Simulation summary

Task: estimate the DFT-PBE result for Ti₂LaKO₆ [Amm2].
Answer: electron band mass 0.99 m₀

Q: What does DFT-PBE give for Sc2AlN3 [R3] (on the lattice of Ga2AlN3)?
A: The lowest ω_opt(Γ) (< 0 if imaginary) is 99.07 cm^-1, the average high-frequency dielectric constant is 6.134, the n∞ (orientational average) is 2.477 and the Δn (ne − no) is 0.038.

Q: What does DFT (LDA) give for NaPF₄ [R3̄m]?
A: The direction-averaged hole mass mh (harmonic mean) is 3.466 m₀, the GH is 14.62 GPa, the Young's modulus (Voigt–Reuss–Hill average) is 41.29 GPa, the elastic stiffness coefficient c11 is 106.7 GPa and the elastic stiffness coefficient c12 is 91.50 GPa.

Q: What does DFT-r2SCAN give for Ta₂NbV₂C₅ [Imm2]?
A: The volumetric mass density is 9.874 g/cm3, the mean nearest-neighbour (NN) spacing is 2.140 angstrom, the a-axis length is 3.090 angstrom, the b lattice parameter is 4.381 angstrom, the c is 15.32 angstrom and the V-site bond length averaged over the 6 nearest neighbours is 2.147 angstrom.

Experimentally, Ba0.5Sr0.5TiO3 (alloy, Pm-3m) has a smallest direct gap of 3.96 eV (film, optical transmittance).
Task: estimate the HSE03 result for ordered Ba₀.₅Sr₀.₅TiO₃ [P4/mmm].
Answer: theoretical direct gap Eg,dir 3.254 eV

Task: estimate the SevenNet-0 (machine-learned potential) result for Pb2Hg2SeTe3 [Cm] (+2.4% uniaxial strain along [010]).
Answer: strain energy per atom 1.201 meV atom⁻¹ and uniaxial stress (tension positive) 0.444 GPa

Q: What does vdW-DF-cx give for Zn2SnGeO6 [R3] (+1.6% biaxial strain in the (0001) plane)?
A: The direction-averaged hole mass mh (harmonic mean) is 3.364 m₀.

Task: estimate the DFT-r2SCAN result for wurtzite SiGe [P63mc].
Answer: ΔE (vs. Cm phase) 2.11 meV atom⁻¹

Q: What does SCAN give for Cd₂Li₂NP [R3m]?
A: The density of states within about 0.2 eV of the Fermi energy is 0.038 states/eV per atom.

Q: What does PBEsol+U give for AuCrO2 [C2/m]?
A: The direction-averaged hole mass mh (harmonic mean) is 0.429 m₀ and the largest on-site spin moment is 2.934 μ_B.

Q: What does PET-MAD-S 1.6 (machine-learned potential) give for Ge2SSe [P4/nmm]?
A: The cell volume per atom is 22.4 Å³ per atom.

Q: What does DFT-r2SCAN give for RuV2WO10 [Pmn21] (+3% biaxial strain in the (001) plane)?
A: The longest center-to-vertex distance in the Ru coordination polyhedron is 1.843 angstrom and the perpendicular strain ε⊥ along the (001) normal is -3.859 %.